We ran HSE06 on cubic Ni2PbO4 (space group Fd-3m) (remark: doubtful) and found that its calculated band gap is 0.83 eV.

We ran r²SCAN on tetragonal La2SeO (space group P4/mmm) and found that its volume is 23.5 Å³/atom.

When Zr2TiSn (space group P4/mmm) is calculated with SCAN+rVV10, the formation energy is -0.41 eV/atom.

When orthorhombic Sc3AsS2 (space group Immm) is calculated with SevenNet-0 (machine-learned potential), the volume is 18.9 Å³/atom.

When Si-III (-1% (001) biaxial strain) is calculated with spline MEAM (force field), the volume is 17.2 Å³/atom. In the lab, unstrained Si (Ia-3) shows a volume of 18.26 Å³/atom (diffraction).

We ran HSE06 on cubic CdHe2SnF6 (space group Fm-3m) and found that its formation energy is -2.01 eV/atom.

When tetragonal RhCu2Mg3 (space group P4/mmm) is calculated with PBEsol, the density of states within about 0.2 eV of the Fermi level is 0.334 states/eV per atom, the shear modulus (Hill average) is 40.45 GPa, the Young's modulus (Hill average) is 105.3 GPa, the elastic constant C11 is 117.8 GPa, the elastic constant C12 is 79.15 GPa and the elastic constant C13 is 76.44 GPa.

When WC-type TaC (space group P-6m2) (+3.38% shear strain between [11-20] and [1-100]) is calculated with WC, the density of states within about 0.2 eV of the Fermi level is 0.828 states/eV per atom and the mean Fermi velocity is 3.677 10⁵ m/s.

When rhombohedral PdNi (space group R-3m) is calculated with HSE06, the net magnetic moment is 0.59 μB/atom.

We ran r2SCAN+D3(BJ) on SbO2F (space group Cc) and found that its volume is 12.3 Å³/atom.

When orthorhombic ordered Ba0.5Ca0.5PdO3 (space group Amm2) is calculated with PBEsol (remark: doubtful), the static dielectric constant is 19.5.

We ran HSE06 on cubic V3CuN (space group Pm-3m) (in the Co3CuN lattice) and found that its calculated band gap is 0.00 eV.

We ran HISS on MgSe (space group R3m) (+1% uniaxial strain along [1-100]) and found that its calculated smallest direct gap is 4.060 eV. Experimentally, unstrained MgSe (zincblende, F-43m) has a band gap of 4.0 eV.

We ran HSE06 on rhombohedral Al3B2P3Sb2 (space group R3m) and found that its calculated band gap is 0.00 eV.

We ran HSE06 on Hg3SeTe2 (space group I-4m2) (-0.75% uniaxial strain along [100]) and found that its calculated band gap is 0.00 eV.

We ran HSE06 on cubic Fe3Al (space group Fm-3m) (+3.6% (111) biaxial strain) and found that its density of states within about 0.2 eV of the Fermi level is 0.362 states/eV per atom, its spin polarisation near the Fermi level is -32.32 %, its largest spin moment on one atom is 3.019 μB, its energy relative to the unstrained cell is 5.974 meV/atom and its mean in-plane stress, positive in tension is 6.622 GPa. Experimentally, unstrained Fe3Al (D03, Fm-3m) has an ordered moment of 2.14 μB (for Fe, the other Fe site, not Fe1).

We ran AM05 on cubic MgS (space group F-43m) and found that its volume is 22.8 Å³/atom. When MgS (Fm-3m) is measured, the volume is 17.61 Å³/atom (diffraction).

When cubic Mg2C (space group Fm-3m) (+0.75% (110) biaxial strain) is calculated with r2SCAN+D4, the energy relative to the unstrained cell is 1.083 meV/atom and the mean in-plane stress, positive in tension is 1.726 GPa.

We ran MEAM (force field) on cubic MnNi7 (space group Fm-3m) (-0.75% (001) biaxial strain) and found that its volume is 11.0 Å³/atom.

We ran SOGGA on orthorhombic ordered ZnS0.4Se0.6 (space group Imm2) and found that its volume is 20.9 Å³/atom.

We ran PET-MAD-S 1.6 (machine-learned potential) on monoclinic Mg2RhAl2In (space group C2/m) and found that its volume is 18.1 Å³/atom.

We ran r²SCAN on rhombohedral CsLaO2 (space group R-3m) and found that its formation energy is -2.85 eV/atom.

When trigonal NaCu3Se2 (space group P-3m1) is calculated with GW (G0W0 from r2SCAN), the calculated band gap is 1.15 eV.

When LaSeF (space group R-3m) is calculated with r²SCAN, the hole mass (harmonic mean over directions) is 0.768 m_e.